Measurements on AuIn2 (Fm-3m) find a volume of 22.91 Å³/atom (diffraction). According to PET-OMat-S (machine-learned potential), AuIn2 (P-3m1) (remark: doubtful: it relaxed to a cell whose proportions differ from the given one's by over 8%) has a volume of 25.1 Å³/atom.
According to PET-OMat-S (machine-learned potential), AgSbBr₄ (P2/m) (at p = 1 GPa) has a volume of 31.3 Å³/atom.
At the GGA-PBE level, Ba₂ZrPbO₆ (P4/mmm) shows a bulk modulus of 127 GPa.
According to GGA-PBEsol, BaCaO₂ (R3̄m) (remark: without LO-TO splitting) has a highest zone-center phonon of 538 cm-1.
At the r²SCAN+rVV10 level, romarchite (tin monoxide) (P4/nmm starting geometry) shows a density of states within about 0.4 eV of the Fermi level of 0.044 states/eV per atom and an energy relative to the Cmce (form 1) structure of -148.5 meV/atom.
At the GGA-PBEsol level, Na2TaBiO6 (P4/mmm) (+2% uniaxial strain along [100]) (remark: doubtful) shows a density of states within about 0.2 eV of the Fermi level of 0.168 states/eV per atom.
According to HSE06@PBE, thallium antimony telluride (R3̄m) has a calculated band gap of 0.40 eV.
According to GGA-PBEsol, InAlAsSb (P3m1) (on the lattice of InAlPSb) has a shear modulus (Hill average) of 25.89 GPa, a Young's modulus (Hill average) of 69.02 GPa, an elastic constant C11 of 107.2 GPa, an elastic constant C12 of 54.02 GPa, an elastic constant C13 of 41.81 GPa and an elastic constant C33 of 129.6 GPa.